First-principles data

* orthorhombic carborundum [Imm2]: r2SCAN (remark: doubtful: the gap is so narrow that the bands may be crossed or inverted) computed band gap 0.06 eV [experiment: SiC (2H, P63mc): band gap = 3.3 eV (298 K, indirect, approximate)]
* tetragonal LaY2HfO [P4/mmm]: HSE06 computed band gap 0.00 eV
* BaO [P63/mmc], at 6 GPa: r2SCAN computed band gap 2.50 eV [experiment: BaO (phase not stated) at ambient pressure: band gap = 3.8 eV (123 to 303 K)]
* omega-Zr [P6/mmm]: HSEsol computed band gap 0.00 eV [experiment: band gap = 0 eV (ω, a metal, no gap)]
* LiNbO3-type MgTiO3 [R3c], -1% uniaxial strain along [0001]: HSE06 computed band gap 5.05 eV [experiment: unstrained MgTiO3 (R-3): band gap = 3.7 eV (298 K)]
* La3GaC [Pm-3m], on the lattice of Gd3GaC: HSE06 computed band gap 0.00 eV
* tetragonal HfTiIn [P4/nmm]: r2SCAN+SOC computed band gap 0.00 eV
* tetragonal Cu2STe [P-4m2], +1.6% isotropic strain within the (100) plane: HSE06 computed band gap 0.00 eV
* tetragonal ZnNbPt2 [P4/mmm], cell parameters taken from MgNbPt2: r2SCAN-L computed band gap 0.00 eV
* L10 AuCu, -1.6% [001] uniaxial strain: WC computed band gap 0.00 eV
* wurtzite-derived magnesium germanium nitride: HSEsol computed band gap 4.08 eV [experiment: MgGeN2 (Pna21): band gap = 4.28 eV (film, optical transmittance)]
* cubic Hf3SnO8 [P-43m]: r2SCAN computed band gap 4.71 eV
* orthorhombic Zn3HgSe4 [Amm2]: LDA computed band gap 0.45 eV
* rhombohedral Zn2STe [R3m], +1.8% [0001]/[1-100] shear strain: DD-r2SCANH computed band gap 1.56 eV [experiment: unstrained ZnS0.5Te0.5 (alloy): band gap = 2.36 eV]
* cubic ZrRu2Si [Fm-3m]: HSEsol computed band gap 0.91 eV
* tetragonal Pt6InGe [I-42m]: rev-vdW-DF2 computed band gap 0.00 eV
* La2PSb [P4/mmm], on the lattice of La2AsSb: HSE06 computed band gap 0.00 eV
* cubic Nb3In [Pm-3n], at 3 GPa: HISS computed band gap 0.00 eV [experiment: Nb3In (Pm-3n) at ambient pressure: band gap = 0 eV (a metal, no gap)]
* half-Heusler TaPtGa: HSE06 computed band gap 1.64 eV
* tetragonal RbLi2F3 [I4/mmm]: r2SCAN computed band gap 8.24 eV
* orthorhombic ScGa2AlN4 [Amm2], +1.5% axial strain along [100] at fixed cross-section: evGW0@r2SCAN computed band gap 3.71 eV
* orthorhombic Cu2SnS2Te [Imm2], at 12 GPa: r2SCANh computed band gap 1.24 eV
* monoclinic SnPbGe3Si3 [Pm], +1% isotropic strain within the (001) plane: HSE06 computed band gap 0.00 eV
* rhombohedral CuPbF6 [R-3]: PBEsol computed band gap 0.00 eV